Computed values

KAl6 (Pm-3m) | PET-OMAD-S (machine-learned potential) | average volume per atom: 34 A^3/atom
Cu2NiIr3 (P4mm, no. 99) | BEEF-vdW | average volume per atom: 13 A^3/atom
ordered BaSe0.5Te0.5 (P4/nmm, no. 129) | DFT (r2SCAN) | average volume per atom: 46 A^3/atom
Nb7Hf2C6 (P1, no. 1) | DFT (r2SCAN) | average volume per atom: 13 A^3/atom
ordered Mg0.25Zn0.75O (Pm, no. 6), [001] axis strained uniaxially by -0.75% | rigid-ion Morse (force field) | average volume per atom: 12 A^3/atom
Mn3Co3Pt2Ni2 (P4mm) | DFT-PBEsol | average volume per atom: 12 A^3/atom
ordered Nb0.5Ta0.5 (Cmmm, no. 65) | MS2 | average volume per atom: 18 A^3/atom
GaInO3 (P61, no. 169), [0001] axis strained uniaxially by -1% | hybrid DFT (HSE06) | average volume per atom: 16 A^3/atom; vs measured: unstrained GaInO3 (P63/mmc): volume = 11.42 Å³/atom (diffraction)